{"compound": "Y6Co2Cu", "space_group": "Immm, orthorhombic", "method": "DFT (r2SCAN)", "states at the Fermi level [per eV per atom]": 0.85}
{"compound": "Tl3SrZn2F9", "space_group": "P-3m1", "method": "DFT (r2SCAN)", "volume [Å³/atom]": 16.1}
{"compound": "CrTiO4", "space_group": "C2/m, monoclinic", "method": "r2SCAN with spin–orbit coupling", "orbital moments (spins along [0.17 0 1], Cr) [μB]": -0.044, "orbital moments (spins along [0.17 0 1], Ti) [μB]": -0.002, "orbital moments (spins along b, Cr) [μB]": -0.034, "orbital moments (spins along b, Ti) [μB]": -0.003}
{"compound": "K5LiGe2O7", "space_group": "P21/c", "method": "DFT (r2SCAN)", "electron mass (at 27° from [101]) [m_e]": 0.48, "electron mass (across that direction) [m_e]": 0.46}
{"compound": "RbKPu2Cl8", "space_group": "P2/m, monoclinic", "method": "r2SCAN+rVV10 shifted to the HSE06 gap", "onset of direct absorption at 1 per μm [eV]": 5.54, "calculated onset above band gap [eV]": 1.88, "onset of direct absorption at 10 per μm [eV]": 6.20, "direct absorption at 589 nm [per μm]": 0.00, "efficiency of an ideal solar cell 0.5 μm thick by direct absorption [%]": 0.0}
{"compound": "ThPa4O10", "space_group": "R-3m, rhombohedral", "method": "DFT (r2SCAN)", "nearest neighbours (Pa–O) [Å]": 2.33, "nearest neighbours (Th–O) [Å]": 2.39}
{"compound": "ThPuBr6", "space_group": "R-3", "method": "r2SCAN+rVV10 shifted to the HSE06 gap", "calculated onset above band gap [eV]": 0.00, "onset of direct absorption at 10 per μm [eV]": 1.37, "direct absorption at 589 nm [per μm]": 18, "efficiency of an ideal solar cell 0.5 μm thick by direct absorption [%]": 32.9}
{"compound": "Sr4AgSn3", "space_group": "Pmm2, orthorhombic", "method": "DFT (r2SCAN)", "resistivity times mean free path along worst axis [×10⁻¹⁶ Ω m²]": 176, "spin polarisation of current [%]": -13}
{"compound": "LaRu2Al2B", "space_group": "P4/mmm, tetragonal", "method": "DFT (r2SCAN)", "reflectance (450 nm) [%]": 39, "reflectance (550 nm) [%]": 43, "reflectance (633 nm) [%]": 42, "reflectance (650 nm) [%]": 42}
{"compound": "SrCa3Ni", "space_group": "P-1, triclinic", "method": "r2SCAN+rVV10", "mean Bader charge (Sr) [e]": 0.96, "mean Bader charge (Ca) [e]": 0.50, "mean Bader charge (Ni) [e]": -2.45}
{"compound": "La5Co4", "space_group": "C2/m, monoclinic", "method": "DFT (r2SCAN)", "elastic constant (C46) [GPa]": 2.7}
{"compound": "tetragonal cadmium diphosphide", "method": "r2SCAN shifted to the HSE06 gap", "refractive index at 589 nm (across c)": 3.33, "refractive index at 589 nm (along c)": 3.23, "experimental value": "refractive index 3.422 (single crystal, at 632.8 nm, in the basal plane, 293 K), refractive index 3.281 (single crystal, at 632.8 nm, along c, 293 K)"}
{"compound": "Y2NiGe3", "space_group": "Pmm2, orthorhombic", "method": "DFT (r2SCAN)", "field gradient Vzz (Ni) [×10²¹ V/m²]": -2.34, "field gradient's asymmetry (Ni)": 0.12, "quadrupole coupling size (Ni) [MHz]": 9.17, "highest NQR line (Ni) [MHz]": 4.60}
{"compound": "Ag4Sn2Se5", "space_group": "R-3m, rhombohedral", "method": "r2SCAN+rVV10", "energy of formation [eV/atom]": -0.16}
{"compound": "BiSn5Te4", "space_group": "I4/mmm, tetragonal", "method": "r2SCAN+rVV10", "field gradient Vzz (Bi) [×10²¹ V/m²]": -33.7, "field gradient's asymmetry (Bi)": 0.00, "quadrupole coupling size (Bi) [MHz]": 343, "highest NQR line (Bi) [MHz]": 57.2}
{"compound": "Sr2MnCrO6", "space_group": "Fm-3m", "method": "r2SCAN+U", "net moment [μB/atom]": 0.10}
{"compound": "Y6Pd2Ga", "space_group": "Immm", "method": "DFT (r2SCAN)", "plasma frequency [eV]": 1.59, "rms Fermi velocity [×10⁵ m/s]": 1.99, "resistivity times mean free path [×10⁻¹⁶ Ω m²]": 42.1, "lowest plasma frequency [eV]": 1.40, "highest plasma frequency [eV]": 1.81, "resistivity times mean free path along best axis [×10⁻¹⁶ Ω m²]": 33.7}
{"compound": "SrMg2F6", "space_group": "P-31m, trigonal", "method": "DFT (r2SCAN)", "hole mass (in the ab plane) [m_e]": 17, "hole mass (along c) [m_e]": 6.9}
{"compound": "Ag2AuIn", "space_group": "I-4m2", "method": "DFT (r2SCAN)", "states at Fermi level with spin-orbit coupling [per eV per atom]": 0.27}
{"compound": "Ba4CaCu2Fe4F28", "space_group": "C2, monoclinic", "method": "r2SCAN+U", "mean Bader charge (Ba) [e]": 1.77, "mean Bader charge (Ca) [e]": 1.71, "mean Bader charge (Cu) [e]": 1.68, "mean Bader charge (Fe) [e]": 2.13, "mean Bader charge (F) [e]": -0.74}
{"compound": "Zr3Se", "space_group": "Pnma, orthorhombic", "method": "DFT (r2SCAN)", "permittivity at 633 nm (ε1)": 3.2, "permittivity at 633 nm (ε2)": 25}
{"compound": "NH4Au(SCN)2", "space_group": "C2/c, monoclinic", "method": "r2SCAN+rVV10", "distance to the next valence band [eV]": 0.00}
{"compound": "Sr6Sn2NSe", "space_group": "Fm-3m, cubic", "method": "r2SCAN+rVV10", "wavelength (dip in reflectance) [nm]": 480, "reflectance (dip in reflectance) [%]": 30}
{"compound": "Y5Ir4In", "space_group": "P4/mmm, tetragonal", "method": "DFT (r2SCAN)", "interband ε2 (0.5 eV)": 90, "interband ε2 (0.75 eV)": 73, "interband ε2 (1 eV)": 37, "interband ε2 (1.25 eV)": 28, "interband ε2 (1.5 eV)": 19, "interband ε2 (2 eV)": 11}